DFT results

| Compound | Symmetry | Functional | Result | experiment |
|---|---|---|---|---|
| CuInSe2 | P3m1 | DFT-PBEsol | G_H 18.71 GPa; Young's modulus (Voigt–Reuss–Hill average) 50.81 GPa; elastic stiffness constant C11 88.98 GPa; elastic stiffness constant C12 51.11 GPa; elastic stiffness constant C13 36.16 GPa; elastic stiffness constant C33 111.1 GPa | CuInSe2 (I-42d): shear modulus = 21.81 GPa (polycrystal, 295 K, from pulse-echo speeds of sound); CuInSe2 (chalcopyrite, I-42d): Young's modulus = 68.8 GPa (ultrasound) |
| LiAlSnS₄ | I4̄ | DFT-PBEsol | G_H 15.28 GPa; Young's modulus (Voigt–Reuss–Hill average) 38.65 GPa; elastic stiffness constant C11 40.28 GPa; elastic stiffness constant C12 12.45 GPa; elastic stiffness constant C13 26.41 GPa | - |
| Cu₂CdIn₂Se₅ | Cm | DFT-PBEsol | G_H 20.63 GPa; Young's modulus (Voigt–Reuss–Hill average) 55.57 GPa; VRH Poisson's ratio 0.346; speed of sound (longitudinal, polycrystalline) 3.901 km s⁻¹; transverse elastic wave velocity in the polycrystal 1.891 km s⁻¹; Debye temperature from elastic constants 216.8 K | - |
| InGaAlBAsN₃ | P1 | PET-MAD-S 1.6 (machine-learned potential) | G_H 77.71 GPa; Young's modulus (Voigt–Reuss–Hill average) 199.1 GPa; frequency of the highest optical mode at Γ in the computed cell 801.6 cm⁻¹; energy of mixing ΔE_mix (reference states: InGaAlBAs₄ and InGaAlBN₄, both in space group I4̄) 256.9 meV/atom; VRH Poisson's ratio 0.281; speed of sound (longitudinal, polycrystalline) 6.766 km s⁻¹ | - |
| Sc₄Ga₂CN | P3̄m1 | PET-MAD-S 1.6 (machine-learned potential) | G_H 60.56 GPa; Young's modulus (Voigt–Reuss–Hill average) 149.0 GPa; elastic stiffness constant C11 173.6 GPa; elastic stiffness constant C12 60.20 GPa; elastic stiffness constant C13 36.67 GPa; elastic stiffness constant C33 213.6 GPa | - |
| InGa₃Sb₂As₂ | R3m | PET-MAD-S 1.6 (machine-learned potential) | G_H 30.62 GPa; Young's modulus (Voigt–Reuss–Hill average) 77.24 GPa; elastic stiffness constant C11 99.20 GPa; elastic stiffness constant C12 33.23 GPa; elastic stiffness constant C13 27.70 GPa; elastic stiffness constant C33 110.0 GPa | - |
| Mg2AsN3 | Cmc21 | PET-OMAD-S (machine-learned potential) | G_H 66.60 GPa; Young's modulus (Voigt–Reuss–Hill average) 171.3 GPa; VRH Poisson's ratio 0.286; speed of sound (longitudinal, polycrystalline) 7.688 km s⁻¹; transverse elastic wave velocity in the polycrystal 4.209 km s⁻¹; Debye temperature from elastic constants 607.1 K | - |
| Cs₂InGaH₄ | Amm2 | PET-OMAD-S+D3(BJ) (machine-learned potential) | G_H 6.59 GPa; Young's modulus (Voigt–Reuss–Hill average) 17.59 GPa; VRH Poisson's ratio 0.334; speed of sound (longitudinal, polycrystalline) 2.479 km s⁻¹; transverse elastic wave velocity in the polycrystal 1.237 km s⁻¹; Debye temperature from elastic constants 147.7 K | - |
| Ti5Ir | Cmmm | PET-OMat-S (machine-learned potential) | G_H 31.15 GPa; Young's modulus (Voigt–Reuss–Hill average) 86.58 GPa; VRH Poisson's ratio 0.390; speed of sound (longitudinal, polycrystalline) 4.811 km s⁻¹; transverse elastic wave velocity in the polycrystal 2.047 km s⁻¹; Debye temperature from elastic constants 273.0 K | - |
| NaIrTe₂ | P6₃/mmc | MACE-MPA-0+D3(BJ) (machine-learned potential) | G_H 19.04 GPa; Young's modulus (Voigt–Reuss–Hill average) 50.06 GPa; elastic stiffness constant C11 102.3 GPa; elastic stiffness constant C12 46.18 GPa; elastic stiffness constant C13 23.10 GPa; elastic stiffness constant C33 50.48 GPa | - |
| Ge-I | - | DFT-r2SCAN | G_H 54.18 GPa; Young's modulus (Voigt–Reuss–Hill average) 129.7 GPa; elastic stiffness constant C11 125.7 GPa; elastic stiffness constant C12 44.13 GPa; elastic stiffness constant C44 65.53 GPa | shear modulus = 53.82 GPa (298 K, quasi-isotropic), Young's modulus = 138 GPa, C11 = 129 GPa (diamond), C12 = 47.9 GPa (diamond, single crystal), C44 = 67.1 GPa (diamond structure) |
| Pb₃MgSnS₅ | R3m | PET-OMat-S (machine-learned potential) | G_H 27.05 GPa; Young's modulus (Voigt–Reuss–Hill average) 69.70 GPa; elastic stiffness constant C11 80.95 GPa; elastic stiffness constant C12 35.03 GPa; elastic stiffness constant C13 43.43 GPa; elastic stiffness constant C33 91.43 GPa | - |
| ZrMo2VSi4 | Pmm2 | PET-MAD-S 1.6 (machine-learned potential) | G_H 58.02 GPa; Young's modulus (Voigt–Reuss–Hill average) 154.4 GPa; VRH Poisson's ratio 0.331; speed of sound (longitudinal, polycrystalline) 6.105 km s⁻¹; transverse elastic wave velocity in the polycrystal 3.071 km s⁻¹; Debye temperature from elastic constants 415.2 K | - |
| LaSnN | P4/nmm | MACE-MPA-0 (machine-learned potential) | G_H 22.58 GPa; Young's modulus (Voigt–Reuss–Hill average) 56.87 GPa; elastic stiffness constant C11 63.74 GPa; elastic stiffness constant C12 24.96 GPa; elastic stiffness constant C13 25.92 GPa; elastic stiffness constant C33 73.89 GPa | - |
| TiSiO₄ | Cmmm | rigid-ion Morse (force field) | G_H 128.7 GPa; Young's modulus (Voigt–Reuss–Hill average) 332.7 GPa; VRH Poisson's ratio 0.293; speed of sound (longitudinal, polycrystalline) 10.31 km s⁻¹; transverse elastic wave velocity in the polycrystal 5.579 km s⁻¹; Debye temperature from elastic constants 879.3 K | - |
| Cs₂KInBr₂Cl₂ | P2/m | DFT-PBEsol | G_H 6.65 GPa; Young's modulus (Voigt–Reuss–Hill average) 17.54 GPa; frequency of the highest optical mode at Γ in the computed cell 127.1 cm⁻¹; VRH Poisson's ratio 0.318; speed of sound (longitudinal, polycrystalline) 2.650 km s⁻¹; transverse elastic wave velocity in the polycrystal 1.369 km s⁻¹ | - |
| TiAuAl | F4̄3m | MACE-MPA-0 (machine-learned potential) | G_H 28.91 GPa; Young's modulus (Voigt–Reuss–Hill average) 79.61 GPa; elastic stiffness constant C11 137.2 GPa; elastic stiffness constant C12 92.87 GPa; elastic stiffness constant C44 34.53 GPa; VRH Poisson's ratio 0.377 | - |
| Na₂SnZrS₄ | P2/m | DFT-PBEsol | G_H 29.93 GPa; Young's modulus (Voigt–Reuss–Hill average) 73.50 GPa; VRH Poisson's ratio 0.228; speed of sound (longitudinal, polycrystalline) 4.775 km s⁻¹; transverse elastic wave velocity in the polycrystal 2.835 km s⁻¹; Debye temperature from elastic constants 336.6 K | - |
| SrYF₅ | P1̄ | DFT-PBEsol | G_H 26.80 GPa; Young's modulus (Voigt–Reuss–Hill average) 68.05 GPa; VRH Poisson's ratio 0.269; speed of sound (longitudinal, polycrystalline) 4.692 km s⁻¹; transverse elastic wave velocity in the polycrystal 2.636 km s⁻¹ | - |
| BaCu₂P₄ | I4/mmm | PET-OMat-S (machine-learned potential) | G_H 36.85 GPa; Young's modulus (Voigt–Reuss–Hill average) 95.47 GPa; VRH Poisson's ratio 0.296; speed of sound (longitudinal, polycrystalline) 5.157 km s⁻¹; transverse elastic wave velocity in the polycrystal 2.778 km s⁻¹; Debye temperature from elastic constants 344.3 K | - |
| Cs2KOBr | P4/mmm | SevenNet-l3i5 (machine-learned potential) | G_H 7.34 GPa; Young's modulus (Voigt–Reuss–Hill average) 19.09 GPa; elastic stiffness constant C11 28.95 GPa; elastic stiffness constant C12 8.33 GPa; elastic stiffness constant C13 8.82 GPa; elastic stiffness constant C33 35.11 GPa | - |
| Sn₂MoS₂Se₄ | P3̄m1 | rVV10 | G_H 17.90 GPa; Young's modulus (Voigt–Reuss–Hill average) 46.37 GPa; elastic stiffness constant C11 103.1 GPa; elastic stiffness constant C12 32.82 GPa; elastic stiffness constant C13 19.10 GPa; elastic stiffness constant C33 37.80 GPa | - |
| KLaZr2O6 | P4/mmm | SevenNet-0 (machine-learned potential) | G_H 77.91 GPa; Young's modulus (Voigt–Reuss–Hill average) 201.0 GPa; elastic stiffness constant C11 283.0 GPa; elastic stiffness constant C12 79.21 GPa; elastic stiffness constant C13 99.68 GPa; elastic stiffness constant C33 316.1 GPa | - |
| Al₂BN₂P | Imm2 | PET-OMat-S (machine-learned potential) | G_H 98.01 GPa; Young's modulus (Voigt–Reuss–Hill average) 246.8 GPa; VRH Poisson's ratio 0.259; calculated Vickers hardness (empirical relation) 14.80 GPa; speed of sound (longitudinal, polycrystalline) 9.974 km s⁻¹; transverse elastic wave velocity in the polycrystal 5.688 km s⁻¹ | - |